Calculated properties

Formula, Space group, System, Method, Remark, Calculated band gap [eV], measured
KH2OCl, Pmma, -, DD-PBE0, -, 9.09, -
Ni12Pt2MoCr, Cmmm, -, PBEsol+DMFT, -, 0.00, -
Cd4PbS5, Imm2, -, DFT-HSE06, -, 2.35, -
Cu8Ru, I4/mmm, -, WC, -, 0.00, -
Sn2Mo15Se19, R-3c, "biaxially strained by -3% in the (0001) plane, cell otherwise fixed", CAM-B3LYP, -, 2.39, -
Ag2MgGeTe4, P1, -, DFT-HSE06, -, 0.79, -
C6H6O4, P21, -, EV93, -, 3.63, -
Zn4MgSSe4, I-4m2, -, GW (G0W0@HSE06), -, 3.14, -
Ni3CaSi2, P6/mmm, -, DFT-PBEsol, -, 0.00, -
Ni3MnFe, Cmcm, pressure: 5 GPa, DFT-PBEsol, doubtful: it relaxed to a cell whose proportions differ from the given one's by over 8%, 0.00, -
TaTiBa2O6, Fm-3m, pressure: 4.5 GPa, revTPSS, -, 0.00, -
Cd2Mg2TeSe3, P1, -, DFT-HSE06, -, 2.33, -
RhSr2RaO5, Immm, at the lattice parameters of BaSr2RhO5, OFR2, -, 0.00, -
LiCdSeH, R-3m, -, DFT-HSE06, -, 2.92, -
LuGeTe4, Cmc21, at 1.5 GPa, r2SCAN+rVV10, -, 0.00, -
PtCrF6, P-1, at the lattice parameters of CuPtF6, DFT-r2SCAN, -, 0.84, -
Al3CuRu2, P4/mmm, -, DFT-HSE06, -, 0.00, -
VAu3S3Te, R3m, -, DD-RSH-CAM, -, 1.28, -
Zr2La2O7, C2/m, "biaxially strained by +3% in the (001) plane, cell otherwise fixed", DFT-HSE06, -, 5.56, -
Cu2MgSiSSe3, Cm, biaxially strained by +0.8% in the (001) plane, DD-r2SCANH, -, 2.44, -
Pd2Se3, R-3m, at the lattice parameters of Pd2Te3, DFT-HSE06, -, 0.00, -
Ni7FeB4, Cmm2, "[001], [010] shear strain component = +1.5%", DFT-HSE06, -, 0.00, -
CoFeCaC2, I-4m2, -, DFT (LDA), -, 0.00, -
β-CuCNS, P63mc, "[0001], [11-20] shear strain component = +1.12%", DD-r2SCANH, -, 4.11, unstrained CuCNS (P63mc): band gap = 3.6 eV
Ba5Ga, P4/mmm, -, HSEsol, -, 0.00, -
ZnNiPt2, Pmmm, moments aligned ferromagnetically, LDA (VWN), -, 0.00, -
SnO, Pca21, "uniaxial [100] strain of +3%, laterally clamped", DSH, -, 2.51, unstrained SnO (P4/nmm): band gap = 0.7 eV
PbSn4ZnSe6, P2/m, -, DFT-PBEsol, -, 0.00, -
SnTiBr6, C2/m, -, DSH, -, 1.88, -
ZnSr3O4, Amm2, at the lattice parameters of Ba3ZnO4, evGW0@r2SCAN, -, 3.09, -
AuNCO, Cmcm, -, evGW0@r2SCAN, -, 2.19, -
MnP-type PdGe, -, biaxially strained by -3.6% in the (001) plane, WC, -, 0.00, -